Calculated properties

| Formula | Symmetry | Theory | Remark | Mean atomic volume [Å³/atom] | experiment |
|---|---|---|---|---|---|
| moganite (SiO2) | C2/c | BKS (force field) | doubtful | 12 | volume 12.67 Å³/atom (298 K, diffraction) |
| Cd1 H2 I3 O1 Rb1 | No. 9 | DFT (PBEsol) | - | 30 | - |
| Ag1 Au1 | No. 166 | DFT (PBE) | - | 18 | - |
| Al1 Co1 Ni4 Si4 | No. 65 | DFT (PBEsol) | - | 11 | - |
| CuAgCr2Ti2S8 | Imm2 | DFT (PBEsol) | - | 18 | - |
| HfTi2N3 | P2/m | DFT (PBE) | - | 10 | - |
| Mo1 Si3 V4 | No. 140 | vdW-DF2 | - | 14 | - |
| Cu2 In2 S1 Se3 | No. 5 | DFT (PBE) | - | 24 | - |
| Al1 As1 Ga1 P1 | No. 24 | SevenNet-0 (machine-learned potential) | - | 22 | - |
| rhombohedral perovskite lanthanum aluminum oxide | - | DFT (PBEsol) | - | 11 | volume 10.85 Å³/atom (diffraction) |
| Ta2Nb2C3 | R3m | MACE-MPA-0 (machine-learned potential) | - | 12 | - |
| Cr1 O8 Ti1 V2 | No. 12 | DFT-LDA | doubtful | 11 | - |
| cubic boron phosphide | - | DFT (PBE) | - | 12 | volume 11.68 Å³/atom (diffraction) |
| ZnCd3S4 | P-43m | Stillinger-Weber (force field) | - | 24 | - |
| NiAl2 | Immm | DFT (PBEsol) | - | 13 | - |
| Ge4 N8 Si1 Sn1 | No. 12 | DFT (PBEsol) | - | 10 | - |
| MnS2 (manganese disulfide) | No. 205 | SevenNet-0 (machine-learned potential) | - | 14 | - |
| Ga1 O3 Y1 | No. 155 | r2SCAN meta-GGA | - | 12 | - |
| MgO (magnesia) | - | RPBE | - | 10 | volume 9.34 Å³/atom (296 K, diffraction) |
| YScTaNbO8 | P2 | SevenNet-0 (machine-learned potential) | - | 13 | - |
| LiAg3 | I4/mmm | DFT (PBEsol) | - | 16 | - |
| wolframite-type scandium tantalate | - | r2SCAN meta-GGA | - | 12 | - |
| Ge1 O4 Si1 | No. 20 | DFT (PBE) | - | 15 | - |
| Hf3 N8 Si3 | No. 6 | DFT (PBEsol) | - | 13 | - |